Compound; Symmetry; Case; Theory; Remark; Cell volume per atom [Å3/atom]; expt.
NaLiAl2Se4; C2221; -; optB88-vdW; -; 25.9; -
AgPrH2; P-3m1; at 1.5 GPa; PET-OMat-S (machine-learned potential); -; 20.0; -
KAlZr2O6; Amm2; started as Cm; MACE-MPA-0 (machine-learned potential); -; 19.0; -
InAgO; Cmme; -; DFT (PBE); -; 20.6; -
Ni2PCl; P-4m2; -; DFT (PBE); -; 15.9; -
cubic CaVO3; Pm-3m; -; r2SCAN meta-GGA; doubtful; 10.8; -
InBN2; P3m1; at 4 GPa; DFT (PBEsol); -; 10.2; -
ordered Hf0.5Ti0.5O2; Pc; -; DFT (PBE); -; 11.0; -
CuAlTi2O6; R3; -; r2SCAN meta-GGA; -; 9.8; -
Al4As3PO16; I-4; -1.5% uniaxial strain along [001]; PET-MAD-S 1.6 (machine-learned potential); -; 16.2; -
BaNbMnBi2; I-4m2; -; DFT (PBEsol); -; 27.0; -
Ag2InGaTe4; Ama2; +1% biaxial strain in the (001) plane; DFT (PBE); -; 33.9; -
Hf2ZrNbO8; Pmm2; -1.5% biaxial strain in the (001) plane; DFT (PBE); -; 10.9; -
TaWS4; P-6m2; -0.8% uniaxial strain along [11-20]; PBE+D3(BJ); -; 18.0; -
TiNbN2; P4/mmm; -; DFT (PBE); -; 10.2; -
NaSn2As2; R-3m; +1.2% uniaxial strain along [1-100]; PET-OMAD-S (machine-learned potential); -; 25.6; unstrained NaSn2As2 (R-3m): volume 25.55 Å³/atom (diffraction)
cubic CsSnBr3; Pm-3m; -; r2SCAN meta-GGA; -; 39.4; -
Co2Fe3; C2/m; -; MACE-MPA-0 (machine-learned potential); -; 11.7; -
Si3P4; P63/m; at 1 GPa; DFT (PBE); -; 21.5; -
RuCo2Ni2Si10; R-3m; -; SevenNet-0 (machine-learned potential); -; 13.5; -
IrCu2Al; P4/mmm; -; DFT (PBE); -; 13.1; -
Hf2CoNi3Si4; C222; -3% uniaxial strain along [100]; DFT (PBEsol); -; 13.0; -
VCoSi; Pnma; -; PET-OMAD-S (machine-learned potential); -; 11.7; volume 12.23 Å³/atom (293 K, diffraction)
RuNiSi4; R-3m; -; DFT (PBEsol); -; 14.0; -
TiWO5; I4mm; at 16 GPa; vdW-DF-cx; -; 15.0; -
Ti2N2O; Cmc21; -; r2SCAN meta-GGA; -; 16.4; -
HfSnSi2O8; I-4m2; -; MACE-MPA-0 (machine-learned potential); -; 11.0; -
ZnCd3Se4; P-43m; -; MACE-MPA-0 (machine-learned potential); -; 28.5; -
W2Zr2S5Se3; P3m1; -; GFN1-xTB (tight binding); doubtful: it relaxed to a cell whose proportions differ from the given one's by over 8%; 19.6; -
SrAg2Si2; I4/mmm; +3% biaxial strain in the (001) plane; DFT (PBEsol); -; 20.2; unstrained SrAg2Si2 (I4/mmm): volume 20.11 Å³/atom (diffraction)
Al6N5P; P3m1; -2% biaxial strain in the (0001) plane; DFT (PBEsol); -; 11.5; -
InAlPSb; Pmm2; -; PET-OMAD-S (machine-learned potential); -; 26.9; -